Simulation summary

| Crystal | Symmetry | System | experiment | Functional | Remark | Result |
|---|---|---|---|---|---|---|
| cubic AlLaO3 | - | biaxially strained by -0.5% in the (001) plane | - | PBEsol | doubtful | hole effective mass (harmonic mean over directions) 0.895 m_e |
| AlRu2Ti | P4/mmm | - | - | LDA | without LO-TO splitting | highest phonon wavenumber at q = 0 (without LO–TO splitting) 374 1/cm |
| WInAl5O12 | P1 | biaxially strained by +0.5% in the (001) plane | - | PBE | - | hole effective mass (harmonic mean over directions) 3.202 m_e; ΔE vs. the undeformed cell 0.368 meV per atom; ⟨σ_∥⟩ (tension positive) 1.383 GPa |
| MgZn2S2Te | Imm2 | - | - | PBE | - | m_e* 0.16 m_e |
| TiSO5 | Pnma | under 1.5 GPa | - | PBEsol0 | - | computed E_g^dir 4.433 eV |
| CuLi2KO2 | I4mm | - | - | PBE+D3 | - | computed band gap 2.54 eV |
| ZrW3S4Se4 | P-6m2 | under biaxial strain of +2.4% in the (0001) plane, other dimensions fixed | - | PBE+D3(BJ) | - | DOS near E_F (about ±0.4 eV) 0.183 states/eV per atom; ΔE vs. the undeformed cell 13.19 meV per atom; ⟨σ_∥⟩ (tension positive) 4.483 GPa |
| RuHfSr2O6 | C2/m | biaxially strained by +2% in the (001) plane | - | PBE | - | a-axis lattice constant 10.06 angstrom; b lattice parameter 5.812 angstrom; c 5.701 angstrom; density ρ 6.809 g/cm^3; mean nearest-neighbour (NN) spacing 2.135 angstrom; min. Sr–1NN distance 2.587 angstrom |
| Ga2Y | P6/mmm | - | - | WC | - | DOS at the Fermi level 0.410 states/eV per atom; mean magnitude of the group velocity on the Fermi surface 6.561 10⁵ m/s |
| Al2Se2ClBr | Pmm2 | biaxially strained by +2.4% in the (001) plane | - | PBE+D3(BJ) | - | a-axis lattice constant 3.614 angstrom; b lattice parameter 5.296 angstrom; c 7.311 angstrom; density ρ 3.883 g/cm^3; mean nearest-neighbour (NN) spacing 2.480 angstrom; min. Al–1NN distance 2.412 angstrom |
| IrMnB2P2 | P1 | under 2 GPa | - | PBE | doubtful: the cells may differ in a second way, such as a distortion that only some of them made, so their differences needn't come from the stated change | DOS near E_F (about ±0.2 eV) 0.149 states/eV per atom |
| Pb2ScBiO6 | P4/mmm | at 6 GPa | - | PBE | - | a-axis lattice constant 4.141 angstrom; c 8.226 angstrom; density ρ 8.996 g/cm^3; mean nearest-neighbour (NN) spacing 2.195 angstrom; min. Bi–1NN distance 2.048 angstrom; first-shell Bi bond distance (max.) 2.071 angstrom |
| InScO3 | R32 | - | - | PBE | doubtful: it includes the strain energy of another functional's geometry | enthalpy of formation -2.51 eV/atom |
| zinc-blende MgSe | F-43m | - | - | MACE-MPA-0 (machine-learned potential) | - | Hill shear modulus 19.03 GPa; Young's modulus E in the Hill approximation 50.64 GPa; C11 65.11 GPa; C12 42.10 GPa; C44 26.67 GPa; ν (Hill average) 0.330 |
| AuGd | Pm-3m | - | - | PBEsol | - | magnetization M 3.56 μ_B/atom |
| InGaSnO5 | P2/m | - | - | SevenNet-l3i5 (machine-learned potential) | - | enthalpy of formation -1.69 eV/atom |
| TaCsS3 | P63mc | biaxially strained by +2% in the (0001) plane | - | r²SCAN | - | strain perpendicular to the (0001) plane -0.173 % |
| Zr2GeSiO8 | I-4 | - | - | MACE-MPA-0 (machine-learned potential) | - | volume per atom 10.6 Å³ per atom |
| Ni3CoSi8 | C2/m | under uniaxial strain of +2% in the [010] direction | - | GFN1-xTB (tight binding) | - | ΔE vs. the undeformed cell 1.128 meV per atom; uniaxial stress (+ tensile, − compressive) 1.227 GPa |
| NiIrCo6 | P-6m2 | - | - | PET-OMat-S (machine-learned potential) | without LO-TO splitting | highest phonon wavenumber at q = 0 (without LO–TO splitting) 264 1/cm |
| MoTiSr2O6 | I4/m | - | - | vdW-DF2 | - | enthalpy of formation -3.19 eV/atom |
| Al2Eu | Fd-3m | - | - | LDA (VWN) | - | largest single-site spin moment (m_max) 6.704 μB |
| Co2PdIrGe4 | Pm | - | - | PET-OMat-S (machine-learned potential) | without LO-TO splitting | highest phonon wavenumber at q = 0 (without LO–TO splitting) 274 1/cm |
| ZnCdSSe | P3m1 | under uniaxial strain of +3.6% in the [0001] direction | Cd0.5Zn0.5S0.5Se0.5 (wurtzite, P63mc): band gap 2.43 eV (film, 300 K, optical transmission) | GW (G₀W₀@LDA) | - | computed E_g^dir 0.947 eV |